Computed values

GGA-PBE run on TaSn (P-3m1) finished: ρ = 10.04 g cm⁻³, mean nearest-neighbour (NN) spacing = 2.776 Å, unit cell dimension a = 4.436 Å, lattice parameter c = 5.816 Å, mean Ta-site bond distance (CN = 4) = 2.859 Å
PBE+D3(BJ) run on InSb3STe2Se3 (Cm), on the lattice of BiSb3STe2Se3 finished: mean nearest-neighbour (NN) spacing = 2.701 Å, mean In-site bond distance (CN = 5) = 2.823 Å
r²SCAN run on trigonal RuCoNiSi6 (ruthenium cobalt nickel silicide) (#156), +1.5% biaxial strain in the (0001) plane finished: density of states N(E) averaged over approximately EF ± 0.2 eV = 0.349 states/eV per atom
EAM (force field) run on tetragonal intermetallic Fe6PdNi (#123) (remark: doubtful: it relaxed to a cell whose proportions differ from the given one's by over 8%; without LO-TO splitting) finished: highest optical phonon frequency at Γ = 305 cm^-1
PET-OMat-S (machine-learned potential) run on NiAs-type MoN, -2.4% biaxial strain in the (10-10) plane finished: total energy per atom referenced to zero strain = 24.55 meV/atom, mean biaxial stress (tension positive) = -16.53 GPa
CHGNet 0.3.0 (machine-learned potential) run on auricupride (AuCu3) finished: minimum optical phonon frequency ω_min at the Γ point (imaginary modes negative) = 85.50 cm^-1
r²SCAN run on orthorhombic BaPbZrHfO6 (#47) (remark: doubtful: it includes the strain energy of another functional's geometry) finished: E_form = -3.2 eV atom⁻¹
HSE06@PBE run on ferroelectric LiTaO3 (#161), +1.2% biaxial strain in the (11-20) plane finished: calculated band-gap energy = 5.5 eV; vs experiment: unstrained LiTaO3 (R3c): band gap 4.6 eV
r²SCAN run on trigonal Ca6P3Br2Cl (#157) finished: volume per atom = 30 Å³/atom
PET-MAD-S 1.6 (machine-learned potential) run on tetragonal intermetallic CuAl (#123) (remark: doubtful: it relaxed to a cell whose proportions differ from the given one's by over 8%) finished: volume per atom = 13 Å³/atom; vs experiment: CuAl (C2/m): volume 14.03 Å³/atom (diffraction)
GGA-PBEsol run on trigonal Sc2GaAlN4 (scandium gallium aluminum nitride) (#156), -0.8% biaxial strain in the (0001) plane finished: perpendicular strain ε⊥ along the (0001) normal = 0.830 %
GGA-PBE run on cubic K2SiF6, +1.6% uniaxial strain along [001], other dimensions held (remark: without LO-TO splitting) finished: highest optical phonon frequency at Γ = 698 cm^-1; vs experiment: unstrained K2SiF6 (Fm-3m): highest zone-centre phonon 740 cm⁻¹ (powder, infrared absorption in Nujol mull)